Simulation summary

PBE gives iron vanadate (FeVO4) (P2/c) a calculated bandgap of 0.38 eV. Experimentally, FeVO4 (P-1) has an optical gap of 2.1 eV.
HSE06 gives K4VSb3O12 (R-3m) a calculated bandgap of 3.13 eV.
r²SCAN+rVV10 predicts that CsCa2Cl5 (I4/mcm) has a calculated bandgap of 5.43 eV.
HSE06 predicts that TlCoMn3O8 (R-3m) has a calculated bandgap of 2.89 eV.
r2SCAN gives CaCdF4 (P4/mmm) a calculated bandgap of 4.98 eV.
r²SCAN+rVV10 predicts that K2TlBiCl6 (P21) has a calculated bandgap of 4.27 eV.
HSE06 gives BaLu3ZrN5 (R3m) a calculated bandgap of 0.78 eV.
r²SCAN+rVV10 predicts that CuS2Br6 (P-1) has a calculated bandgap of 0.53 eV.
HSE06 predicts that CaGeN2 (Pna21) has a calculated bandgap of 4.24 eV.
r2SCAN predicts that ZrV2H4 (I41/a) has a calculated bandgap of 0.00 eV.
HSE06 predicts that NaSbTe2 (Fdd2) has a calculated bandgap of 1.18 eV. In the lab, NaSbTe2 (alloy, Fm-3m) shows a band gap of 0.47 eV.
r2SCAN predicts that NaBH4S4 (Cc) has a calculated bandgap of 4.15 eV.
HSE06 predicts that Li2AgYBr6 (C2) has a calculated bandgap of 4.74 eV.
r2SCAN gives K2PdRuO6 (Imma) a calculated bandgap of 0.00 eV.
HSE06 predicts that Pd2SeS2Cl (C2/m) has a calculated bandgap of 1.09 eV.
r²SCAN+U predicts that LiFeO2 (Pnnm) has a calculated bandgap of 1.73 eV.
PBE predicts that yttrium borate (YBO3) (P21/c) has a calculated bandgap of 4.74 eV.
r²SCAN+rVV10 predicts that CsAgLaBrCl4 (Ima2) has a calculated bandgap of 3.65 eV.
r2SCAN gives KAu(CN)2 (R-3m) a calculated bandgap of 4.28 eV.
r2SCAN predicts that YGaAl (P-6m2) has a calculated bandgap of 0.00 eV.
r²SCAN+rVV10 predicts that La2(CN2)NCl (Cmmm) has a calculated bandgap of 2.07 eV.
HSE06 predicts that B2 cesium iodide has a calculated bandgap of 4.79 eV. In experiments on it, the band gap is 6.4 eV (B2 (CsCl type), at zero pressure).
PBE predicts that Ti4Nb3Ga (P4/mmm) has a calculated bandgap of 0.00 eV.
r²SCAN+rVV10 gives Cs2Sn3Se7 (P1) a calculated bandgap of 1.22 eV.